When B<sub>4</sub>AlNAs<sub>4</sub> [R3m] is calculated with DFT (PBEsol), the hole mass (harmonic mean over directions) is 0.316 m_e, the shear modulus (Hill average) is 115.7 GPa, the Young's modulus (Hill average) is 273.9 GPa, the elastic constant C11 is 325.8 GPa and the elastic constant C12 is 61.14 GPa.

We ran AM05 on Cs<sub>2</sub>PtC<sub>2</sub> [P-3m1] (remark: without LO-TO splitting) and found that its highest zone-center phonon is 1787 cm⁻¹. In the lab, Cs2PtC2 (P-3m1) shows a highest zone-centre phonon of 1835 cm⁻¹ (powder, Raman).

We ran DFT (PBE) on Cd<sub>2</sub>P<sub>2</sub>O<sub>7</sub> [C2/m] and found that its hole mass (harmonic mean over directions) is 1.627 m_e, its shear modulus (Hill average) is 38.06 GPa, its Young's modulus (Hill average) is 101.7 GPa, its Poisson's ratio (Hill average) is 0.336 and its longitudinal speed of sound in a polycrystal is 5.763 km/s.

When ordered InAs<sub>0.75</sub>P<sub>0.25</sub> [P-43m] ((001) in-plane biaxial strain of +2.4%) is calculated with PET-OMat-S (machine-learned potential), the lowest optical phonon at the zone centre (negative if imaginary) is 55.39 cm⁻¹.

When HfSnO4 [Cmmm] (+0.8% biaxial strain in the (010) plane) is calculated with GLLB-SC, the theoretical smallest direct gap is 4.696 eV.

We ran DFT (PBEsol) on RuNiSi<sub>4</sub> [R-3m] and found that its elastic constant C33 is 256.6 GPa, its elastic constant C44 is 49.28 GPa, its Poisson's ratio (Hill average) is 0.387, its longitudinal speed of sound in a polycrystal is 6.375 km/s, its transverse speed of sound in a polycrystal is 2.741 km/s and its elastic Debye temperature is 383.5 K.

When ZrWGe [Ima2] (cell parameters taken from ZrWSi) is calculated with DFT (PBEsol), the mean distance to the nearest neighbour is 2.612 Å and the mean distance from the Ge site to its 10 nearest neighbours is 2.633 Å.

We ran PBE0 on Sc<sub>2</sub>GaN<sub>3</sub> [P-3m1] and found that its theoretical band gap is 2.57 eV.